BaZn₂As₂ (barium zinc arsenide) [P3̄m1], (0001) biaxial strain, ε = +1%
functional: DFT-LDA
average volume per atom: 23.2 A^3/atom
experiment: unstrained BaZn2As2 (Pnma): volume = 23.19 Å³/atom (diffraction)

YInS₃ (yttrium indium sulfide) [Cmc2₁]
functional: optB88-vdW
remark: doubtful: it includes the strain energy of another functional's geometry
formation energy from the elements: -1.56 eV atom⁻¹

Mo₂WCo₃AlGe₂ [Pm]
functional: HSE03
calculated E_gap: 0.00 eV

MnSe (manganese selenide) [P3̄m1], +2% (0001) biaxial strain, out-of-plane dimension fixed
functional: hybrid DFT (HSE06)
calculated smallest valence-to-conduction band gap at the same k-point: 2.735 eV
maximum local spin moment: 4.444 μ_B
median of the optical transition energies: 6.339 eV
experiment: MnSe (F-43m): band gap = 3.4 eV (film)

intermetallic Rh₃Ir₅ [I4̄m2]
functional: DFT (r2SCAN)
⟨dNN⟩: 2.695 angstrom
a: 3.833 angstrom
c-axis lattice parameter: 15.34 angstrom
⟨dNN⟩ (Ir site, 12-fold coordination): 2.710 angstrom

intermetallic Ag₇Au [C2/m], at the lattice parameters of Ag₇Cu
functional: hybrid DFT (HSE06)
N(E) within ~0.2 eV of EF: 0.205 states/eV per atom

2H-BaNiO3 [P63/mmc]
functional: DFT-LDA
calculated E_gap: 0.98 eV

MgMnZn₂N (magnesium manganese zinc nitride) [P4/mmm], at the lattice parameters of MgMnNi₂N
functional: hybrid DFT (HSE06)
N(E) within ~0.2 eV of EF: 0.151 states/eV per atom
near-EF spin polarization: -26.10 %
maximum local spin moment: 2.979 μ_B

intermetallic FeAu₂Ga [Fm3̄m]
functional: DFT-LDA
remark: not the ground state
N(E) within ~0.2 eV of EF: 1.213 states/eV per atom
avg. Fermi velocity vF: 2.595 10⁵ m/s
near-EF spin polarization: -75.41 %
maximum local spin moment: 2.684 μ_B
E_MAE (easy axis > 0): 0.000 meV/atom
uniaxial magnetocrystalline anisotropy constant Ku (positive for easy axis): 0.000 MJ/m³

SrCaAu₂Si₂ (strontium calcium gold silicide) [P3̄m1]
functional: DFT (r2SCAN)
N(E) within ~0.2 eV of EF: 0.624 states/eV per atom

MgHfTiO₅ (magnesium hafnium titanium oxide) [Cmc2₁]
functional: DD-RSH-CAM
calculated E_gap: 6.54 eV

intermetallic TiWCo₆ [Fm3̄m]
functional: DFT (r2SCAN)
N(E) within ~0.2 eV of EF: 0.719 states/eV per atom
Voigt–Reuss–Hill shear modulus: 159.2 GPa
VRH-averaged elastic modulus E: 399.9 GPa
single-crystal elastic constant C11: 424.0 GPa
single-crystal elastic constant C12: 197.6 GPa
single-crystal elastic constant C44: 200.1 GPa

Sc3Ga3WO12 [R3], on the lattice of Sc3In3WO12
functional: MN12-SX
calculated smallest valence-to-conduction band gap at the same k-point: 5.017 eV

intermetallic NiAuIn₃ [P2/m]
functional: MACE-MPA-0 (machine-learned potential)
formation energy from the elements: -0.13 eV atom⁻¹

B2 IrAl
functional: SCAN+rVV10
average volume per atom: 13.0 A^3/atom

In4SnSe4 [Pa-3]
functional: DFT-LDA
formation energy from the elements: -0.45 eV atom⁻¹

Hf₃TaSe₈ (hafnium tantalum selenide) [R3̄m]
functional: DFT (r2SCAN)
remark: doubtful: it includes the strain energy of another functional's geometry
formation energy from the elements: -1.37 eV atom⁻¹

intermetallic Ti₂WCr₃ [P4/mmm]
functional: BEEF-vdW
net magnetic moment μ: 0.24 Bohr magnetons per atom

Ag₂SiS₃ [P2₁/c], (001) biaxial strain, ε = +1%
functional: DFT (r2SCAN)
directionally averaged hole effective mass (harmonic mean): 1.981 m_0
strain energy per atom: 0.714 meV/atom
direction-averaged in-plane stress σip (positive for tension): 0.579 GPa

Y₂S₃ (yttrium sulfide) [P2₁/m]
functional: hybrid DFT (HSE06)
calculated E_gap: 2.46 eV
experiment: Y2S3 (monoclinic, P21/m): band gap = 2.58 eV

LaRu₂AsP [I4mm]
functional: DFT (PBEsol)
bulk elastic modulus: 115 GPa

NbMoB₂ (niobium molybdenum boride) [Amm2]
functional: hybrid DFT (HSE06)
N(E) within ~0.2 eV of EF: 0.308 states/eV per atom
avg. Fermi velocity vF: 6.981 10⁵ m/s

intermetallic MgNi₂Ga [P4₂/mmc]
functional: DFT (PBEsol)
remark: doubtful
energy per atom referenced to the Fm3̄m atomic arrangement: 14.85 meV/atom

TiPtO₄ (titanium platinum oxide) [Imm2]
functional: DFT-LDA
remark: doubtful: it includes the strain energy of another functional's geometry
formation energy from the elements: -2.21 eV atom⁻¹